Formula	Space group	System	expt.	Functional	Remark	Result
MgHgZnTe$_3$	Imm2, #44	-	-	PBEsol	-	cell parameter a 4.463 Å; lattice parameter b 4.481 Å; lattice constant c 19.07 Å; density 5.862 g/cm³; mean NN distance 2.716 Å; shortest Zn nearest-neighbour distance 2.650 Å
CsRbSnBrI5	Imm2	-	-	r2SCAN	-	calculated minimum direct band gap 0.294 eV
Co$_3$Ag$_2$B$_2$	Pbam, #55	-	-	PBE	-	total magnetic moment per atom 0.0 μ_B/atom
ordered CdS$_{0.25}$Se$_{0.25}$Te$_{0.5}$	Pm, #6	external pressure of 1 GPa	-	PBE	-	average volume per atom 31 Å3/atom
InGaPBi	P3m1	-	-	MACE-MPA-0 (machine-learned potential)	-	average volume per atom 30 Å3/atom
NaFeO$_2$	C2/m, #12	uniaxial strain ∥ [001]: -1%	unstrained NaFeO2 (β, Pna21): ordered moment = 4.2 μB (for Fe, 290 K)	r2SCAN	-	largest atomic spin magnetic moment 4.068 μB
CoPtCu2	P4mm	-	-	PBEsol	-	average volume per atom 12 Å3/atom
ZnSnO3	C2/m	-	-	r2SCAN	doubtful	hole eff. mass (directional harmonic avg.) 2.966 m0
WHf$_2$ZrS$_5$Se$_3$	Pm, #6	-	-	PBE+D3(BJ)	-	near-Fermi-level density of states (DOS, window half-width ≈ 0.4 eV) 0.405 states/eV per atom
In$_2$Al$_2$PBi$_3$	Pmm2, #25	shear strain of +2.25% between the [001] and [100] directions	-	PET-MAD-S 1.6 (machine-learned potential)	-	elastic strain energy 1.354 meV/atom; τ 0.635 GPa
TiS$_2$	P$\bar{3}$m1, #164	-	volume = 18.96 Å³/atom (diffraction)	PBE+D3(BJ)	-	average volume per atom 18 Å3/atom
W$_2$C	Pnnm, #58	-	-	PBE	-	near-Fermi-level density of states (DOS, window half-width ≈ 0.2 eV) 0.506 states/eV per atom